HSE06 run on ThNCl in P4/nmm finished: calculated VBM–CBM gap = 3.6 eV [expt.: band gap 3.79 eV (UV-vis diffuse reflectance)]
an optimally tuned hybrid with spin-orbit coupling run on CsSbAsF7 in P1 finished: calculated VBM–CBM gap = 8.2 eV
HSE06 run on Y2CI2 in R-3m finished: calculated VBM–CBM gap = 1.2 eV
HSE06 run on CdNaAs in Pnma finished: calculated VBM–CBM gap = 0.2 eV
PBEsol run on Os2BaB2 in I4/mmm finished: calculated VBM–CBM gap = 0.0 eV
PBEsol run on Pb3TlRb2F9 in P31m finished: calculated VBM–CBM gap = 4.1 eV
HSE06 run on Ca3AsCl3 in Pm-3m finished: calculated VBM–CBM gap = 2.8 eV
r2SCAN+rVV10 run on RbAuI2 in C2/m finished: calculated VBM–CBM gap = 3.0 eV
G0W0 with spin-orbit coupling run on PdKIO6 in P312 finished: calculated VBM–CBM gap = 3.6 eV
r2SCAN run on AlLi2Si2 in I4_1/amd finished: calculated VBM–CBM gap = 0.0 eV
HSE06 run on B2AsP in R3m finished: calculated VBM–CBM gap = 1.8 eV
HSE06 run on beta-In2CdSe4 in I-4 finished: calculated VBM–CBM gap = 1.9 eV [expt.: band gap 1.3 eV (β, indirect, absorption edge)]
HSE06 run on VAlCa2O6 in R-3 finished: calculated VBM–CBM gap = 2.9 eV
r2SCAN run on Ga2BaSiSe6 in P1 finished: calculated VBM–CBM gap = 2.7 eV [expt.: Ga2BaSiSe6 (alloy, R3): band gap 2.88 eV]
HSE06+D3 run on In3Se3Cl in P3m1 finished: calculated VBM–CBM gap = 1.2 eV
GW (G0W0 from r2SCAN) run on rutile SnO2, start: r²SCAN finished: calculated VBM–CBM gap = 3.4 eV [expt.: band gap 3.6 eV (n-type)]
HSE06 run on CsLaC2N4 in R-3m finished: calculated VBM–CBM gap = 4.2 eV
DD-r2SCANH with spin-orbit coupling run on Sr3SnSe4 in R3m finished: calculated VBM–CBM gap = 1.4 eV
r2SCAN+rVV10 run on NbTe2 in R-3m finished: calculated VBM–CBM gap = 0.0 eV [expt.: NbTe2 (C2/m): band gap 0 eV (a metal, no gap)]
G0W0 with spin-orbit coupling run on MgBaSbH in P4/nmm finished: calculated VBM–CBM gap = 1.7 eV
HSE06 with spin-orbit coupling run on RbCuO in Cmcm finished: calculated VBM–CBM gap = 2.2 eV
HSE06 run on half-Heusler RuVSb finished: calculated VBM–CBM gap = 1.2 eV
HSE06 run on PbSbO2Br in Cmcm finished: calculated VBM–CBM gap = 2.8 eV [expt.: PbSbO2Br (alloy, I4/mmm): band gap 2.67 eV (UV/Vis diffuse reflectance)]
HSE06 run on stannite HgCu2GeTe4 in I-42m finished: calculated VBM–CBM gap = 0.4 eV
HSE06 run on CsBrO3 in R3m finished: calculated VBM–CBM gap = 5.9 eV
PBE run on ReSc3C4 in Immm finished: calculated VBM–CBM gap = 0.0 eV
G0W0 with spin-orbit coupling run on InLiSe2 in R-3m finished: calculated VBM–CBM gap = 1.9 eV [expt.: InLiSe2 (Pna21): band gap 2.86 eV]
r2SCAN+rVV10 run on BeCuF4 in P2_1/c finished: calculated VBM–CBM gap = 1.6 eV
HSE06 run on BiZn2O2(PO4) in Pnma finished: calculated VBM–CBM gap = 4.5 eV
HSE06 run on delafossite AlAuO2 in R-3m finished: calculated VBM–CBM gap = 1.7 eV
HSE06 run on anatase (TiO2) finished: calculated VBM–CBM gap = 3.6 eV [expt.: band gap 3.2 eV (anatase, bulk value)]
HSE06 run on Al2Li2SiS6 in Fdd2 finished: calculated VBM–CBM gap = 4.6 eV